Calculated properties

scandium silver tin sulfide (ScAgSnS4) in No. 74
functional: DFT-PBEsol
lattice constant a: 7.472 Å
lattice constant b: 7.586 Å
lattice constant c: 10.68 Å
density: 4.384 g/cm³
mean distance to the nearest neighbour: 2.490 Å
mean distance from Ag to its 4 nearest neighbours: 2.466 Å

magnesium zinc telluride (MgZn3Te4) in No. 38, cadmium on the zinc site (site 1 of 2), dopant: Cd, 5.56%
functional: DFT-HSE06
lattice constant a: 4.407 Å
lattice constant b: 8.835 Å
lattice constant c: 12.50 Å
mean distance from the doped site to its 4 nearest neighbours: 2.819 Å
change in volume per atom: 0.802 %

Fe2PbP4O14 in No. 2, nitrogen on the oxygen site (site 1 of 7), 1 of 28 replaced
functional: DFT-PBEsol
remark: not the ground state
lattice constant a: 4.826 Å
lattice constant b: 7.139 Å
lattice constant c: 7.855 Å
mean distance from the doped site to its nearest neighbour: 1.607 Å
change in volume per atom: -0.973 %

CaLa2CSn in P2/m, In substituting for Sn, 1 in 6
functional: DFT-r2SCAN
lattice constant a: 5.063 Å
lattice constant b: 5.206 Å
lattice constant c: 5.207 Å
mean distance from the doped site to its 12 nearest neighbours: 3.642 Å
change in volume per atom: 0.128 %

SbP5 in No. 11
functional: DFT-r2SCAN
lattice constant a: 4.849 Å
lattice constant b: 9.522 Å
lattice constant c: 5.755 Å
density: 3.557 g/cm³
mean distance to the nearest neighbour: 2.267 Å
β of the conventional cell: 103.6 °

anti-Th3P4-type Yb4As3, lutetium on the ytterbium site, 1 of 16 replaced
functional: DFT-r2SCAN
lattice constant a: 8.749 Å
mean distance from the doped site to its 9 nearest neighbours: 3.110 Å
change in volume per atom: -0.696 %

barium iron nitride (Ba3FeN3) in No. 176, boron on the nitrogen site, 1 of 12 replaced
functional: DFT-PBEsol
lattice constant a: 8.000 Å
lattice constant c: 5.494 Å
mean distance from the doped site to its nearest neighbour: 1.758 Å
change in volume per atom: 2.182 %

Cd5MgSeTe5 in No. 6
functional: DFT-r2SCAN
lattice constant a: 7.916 Å
lattice constant b: 4.580 Å
lattice constant c: 11.20 Å

intermetallic Ni3Sn7 in No. 229
functional: DFT-r2SCAN
lattice constant a: 9.344 Å

Sb8Te3 in No. 166
functional: r²SCAN+D3(BJ)
lattice constant a: 4.311 Å
lattice constant c: 64.53 Å
experiment: a = 4.271, c = 63.896 Å (powder, 90 K, diffraction)

AlIn3P2Sb2 in No. 38, sulfur on the phosphorus site, dopant: S, 8.33%
functional: DFT-r2SCAN
lattice constant a: 4.367 Å
lattice constant b: 8.649 Å
lattice constant c: 12.25 Å
mean distance from the doped site to its 4 nearest neighbours: 2.665 Å
change in volume per atom: 0.663 %

alpha-vanadium(V) oxide, scandium on the vanadium site, 1 of 8 replaced
functional: DFT-r2SCAN
lattice constant a: 3.503 Å
lattice constant b: 12.08 Å
lattice constant c: 4.334 Å
mean distance from the doped site to its 5 nearest neighbours: 2.061 Å
change in volume per atom: 2.790 %

In3P2Sb in Cm, Cd substituting for In (site 6 of 6), 1 in 18
functional: DFT-r2SCAN
lattice constant a: 14.43 Å
lattice constant b: 4.251 Å
lattice constant c: 12.37 Å
mean distance from the doped site to its 4 nearest neighbours: 2.689 Å
change in volume per atom: -0.684 %

KNaLi2S2 in P4mm
functional: DFT-r2SCAN
lattice constant a: 4.165 Å
lattice constant c: 6.854 Å

intermetallic ScTiMn4 in No. 216
functional: DFT-r2SCAN
remark: doubtful
lattice constant a: 6.876 Å

intermetallic PtPd3Bi8 in No. 148, germanium on the bismuth site (next to 1 Bi and 3 Pd), 1 of 16 replaced
functional: DFT-r2SCAN
lattice constant a: 9.432 Å
lattice constant c: 11.88 Å
mean distance from the doped site to its 4 nearest neighbours: 2.665 Å
change in volume per atom: -1.799 %

Ga4Mn2MoTa5C4 in No. 156, middle pair
functional: DFT-PBEsol
lattice constant a: 6.103 Å
lattice constant c: 12.97 Å
shortest distance between the two Mo atoms: 4.272 Å

titanium nickel silicide (TiNi2Si6) in No. 164
functional: DFT-r2SCAN
lattice constant a: 3.698 Å
lattice constant c: 10.70 Å

chalcopyrite cadmium germanium arsenide, magnesium on the germanium site, 1 of 8 replaced
functional: DFT-r2SCAN
lattice constant a: 5.943 Å
lattice constant c: 11.55 Å
mean distance from the doped site to its 4 nearest neighbours: 2.578 Å
change in volume per atom: 0.966 %

intermetallic GaAlBi2 in No. 160
functional: DFT-r2SCAN
lattice constant a: 4.500 Å
lattice constant c: 22.02 Å
density: 6.638 g/cm³
mean distance to the nearest neighbour: 2.752 Å
shortest distance between two atoms: 2.750 Å

calcium thioaluminate (CaAl2S4) in No. 97, barium on the calcium site, 1 of 4 replaced
functional: DFT-r2SCAN
lattice constant a: 7.388 Å
lattice constant c: 5.877 Å
mean distance from the doped site to its 8 nearest neighbours: 3.228 Å
change in volume per atom: 4.116 %

Ga5BAs6 in No. 1, antimony on the arsenic site (site 5 of 6), 1 of 24 replaced
functional: DFT-r2SCAN
lattice constant a: 3.914 Å
lattice constant b: 6.806 Å
lattice constant c: 10.36 Å
mean distance from the doped site to its 4 nearest neighbours: 2.539 Å
change in volume per atom: 0.900 %

delafossite AgScO2, sulfur on the oxygen site, 1 of 26 replaced
functional: DFT-r2SCAN
lattice constant a: 3.221 Å
lattice constant c: 18.78 Å
mean distance from the doped site to its 4 nearest neighbours: 2.428 Å
change in volume per atom: 2.026 %

Cd2GeAs4 in No. 62, hafnium on the cadmium site, 1 of 8 replaced
functional: DFT-r2SCAN
lattice constant a: 7.087 Å
lattice constant b: 7.463 Å
lattice constant c: 12.91 Å
mean distance from the doped site to its 4 nearest neighbours: 2.667 Å
change in volume per atom: -1.880 %